DFT results

- double perovskite tricalcium tungstate: r2SCANh formation energy -3.05 eV per atom; vs experiment: formation enthalpy -2930.5 kJ/mol (298 K)
- orthorhombic perovskite strontium plumbate: rev-vdW-DF2 lattice constant a 6.073 Å, lattice constant b 8.400 Å, lattice constant c 5.904 Å; vs experiment: a = 5.955 Å (298 K, powder XRD, on the paper's own axes)
- copper (Cu) in Fm3̄m: rVV10 lattice constant a 3.648 Å; vs experiment: a = 3.61 Å (cubic)
- IrS2 in Pnma: r2SCANh lattice constant a 19.836 Å, lattice constant b 3.571 Å, lattice constant c 5.636 Å; vs experiment: a = 19.791, b = 3.567, c = 5.624 Å (diffraction, on the paper's own axes)